wurtzite ZnS (single point on the r2SCAN geometry) was studied in HISS, where its computed band gap equals 3.99 eV. Measurements on it find a band gap of 3.91 eV (2H, 2 K, gap at Gamma). MnPSe3 in R-3 was studied in revPBE+D3 (remark: D3 may have made this false), where its computed band gap equals 0.73 eV. In experiments on it, the band gap is 2.29 eV (295 K, optical transmission). Within LC-ωPBE, KPb2Cl5 in P21/c, No. 14 (r2SCAN+rVV10 optimized structure) (remark: it relaxed far from the starting structure) is found to have a computed band gap of 9.45 eV. Experimentally, KPb2Cl5 (P21/c) has a band gap of 4.79 eV (monoclinic). KAg2SbS4 in I-42m (on the r2SCAN+rVV10 structure) was studied in PBEsol-1/2, where its computed band gap equals 1.15 eV. Within r2SCAN+rVV10, BaLa2In2Se7 in Pbam, No. 55 is found to have a computed band gap of 1.17 eV. Within DFT (LDA), spinel-type K2Zn(CN)4 is found to have a computed band gap of 5.93 eV. Within r2SCAN+D4, rock-salt RbI in Fm-3m, No. 225 is found to have a computed band gap of 4.49 eV. Experiment gives it a band gap of 5.8 eV. Within CAM-B3LYP, rhombohedral Sb2Te3 (r2SCAN+rVV10 optimized structure) is found to have a computed band gap of 2.26 eV. In the lab, it shows a band gap of 0.3 eV (tetradymite, 298 K). alpha-Na2MoO4 was studied in HSEsol, where its computed band gap equals 6.19 eV. Experimentally, it has an optical gap of 4.57 eV (absorption edge from [F(R)hv]^2 plot, UV-Vis diffuse reflectance). rutile CrO2 in P42/mnm (on the r2SCAN+U structure) was studied in HISS, where its computed band gap equals 0.78 eV. Within r2SCANh, ZrSnS3 in Pnma, No. 62 is found to have a computed band gap of 1.76 eV. When it is measured, the band gap is 1.16 eV (powder, optical measurement). rock-salt CsF in Fm-3m, No. 225 (single point on the r2SCAN geometry) was studied in r2SCANh, where its computed band gap equals 7.04 eV. Experiment gives it a band gap of 9.9 eV. α-Cd3P2 in P42/nmc was studied in AM05, where its computed band gap equals 0.00 eV. When it is measured, the band gap is 0.5 eV (tetragonal, approximate value). half-Heusler TiNiSn in F-43m, No. 216 was studied in r2SCAN0, where its computed band gap equals 1.33 eV. pyrite-type OsS2 in Pa-3, No. 205 (single point on the r2SCAN geometry) was studied in CAM-B3LYP, where its computed band gap equals 3.43 eV. In experiments on OsS2 (Pa-3), the optical gap is 2.0 eV (pyrite, polycrystal). Within B3LYP, orthorhombic AgNbO3 in Pbcm, No. 57 (single point on the r2SCAN geometry) is found to have a computed band gap of 3.52 eV. Experiment gives it an optical gap of 2.8 eV (roughly, at an unstated temperature, by optical absorption, on a polycrystal). Cs4Ge(P2Se6)2 in Pca21 (on the r2SCAN+rVV10 structure) was studied in r2SCANh, where its computed band gap equals 2.12 eV. Measurements on Cs4Ge(P2Se6)2 (orthorhombic) find a band gap of 2.0 eV. cubic CsSnCl3 was studied in r2SCAN+rVV10, where its computed band gap equals 0.81 eV. Experimentally, it has a band gap of 2.83 eV (cubic perovskite, powder, 300 K, UV-visible diffuse reflectance). Within DFT-PBEsol, beta-NaBH4 in P42/nmc, No. 137 is found to have a computed band gap of 6.01 eV. K3Cu3Th2S7 in Cmcm, No. 63 (single point on the r2SCAN geometry) was studied in B3LYP, where its computed band gap equals 2.79 eV. In the lab, it shows an optical gap of 2.49 eV (at an unstated temperature, by optical spectroscopy). CdSnP2 chalcopyrite was studied in optB88-vdW, where its computed band gap equals 0.15 eV. In experiments on it, the band gap is 1.17 eV (chalcopyrite, 298 K, direct). Within CAM-B3LYP, NaGe3P3 in Pmc21, No. 26 (single point on the r2SCAN geometry) is found to have a computed band gap of 4.36 eV. As measured, NaGe3P3 (Pmc21) has an optical gap of 2.06 eV (at an unstated temperature, by diffuse reflectance). CsDyZnTe3 in Cmcm was studied in rVV10 (remark: 4f levels left out), where its computed band gap equals 1.24 eV. As measured, it has a band gap of 2.12 eV (orthorhombic, approximate). Within r2SCAN0, monoclinic GeP (r2SCAN+rVV10 optimized structure) is found to have a computed band gap of 1.83 eV. As measured, it has a band gap of 0.9 eV.